According to HSE06 hybrid DFT, Mg2SeS (#26) has a calculated band gap of 4.04 eV.
According to r2SCAN+D3(BJ), Ba2Ag2S2Se (C2/m) has a calculated band gap of 1.37 eV.
According to sX-LDA, 1T-HfSe2 (P-3m1) (+2% uniaxial strain along [0001], other dimensions held) has a calculated band gap of 0.76 eV. In the lab, HfSe2 (P-3m1) shows a band gap of 1.13 eV (n-type).
At the WC level, YLaSi2 (#26) (lattice fixed to that of CaLaSi2) shows a density of states within about 0.2 eV of the Fermi level of 0.692 states/eV per atom.
According to HSEsol, Be5STe4 (#160) ((10-10) biaxial strain, ε = -1%) has a calculated smallest direct gap of 2.620 eV.
At the MACE-MPA-0 (machine-learned potential) level, Nb5Mn (#65) shows a formation energy of -0.03 eV per atom.
According to optPBE-vdW, FePd2Cu (P4/mmm) (remark: without LO-TO splitting) has a highest zone-center phonon of 237 cm⁻¹.
According to r2SCAN meta-GGA, ZrTiPt2Si2 (P-4m2) (-4.5% biaxial strain in the (001) plane) has an energy relative to the unstrained cell of 55.52 meV/atom and a mean in-plane stress, positive in tension of -11.11 GPa.
According to rVV10, iron germanide (#221) has a volume of 12.5 Å³ per atom. In experiments on FeGe (P213), the volume is 12.89 Å³/atom (diffraction).
At the HSE06+D3(BJ) level, 1T-ZrTe2 (P-3m1) (+3% uniaxial strain along [1-100]) shows a lowest optical phonon at the zone centre (negative if imaginary) of 108.7 cm⁻¹.
According to DFT (PBEsol), Sc2Zn2AsSbO2 (#99) (remark: without LO-TO splitting) has a highest zone-center phonon of 500 cm⁻¹.
According to DFT (PBEsol), IrN2 (P21/c) (-2.4% biaxial strain in the (010) plane) has an energy relative to the unstrained cell of 32.88 meV/atom and a mean in-plane stress, positive in tension of -25.54 GPa.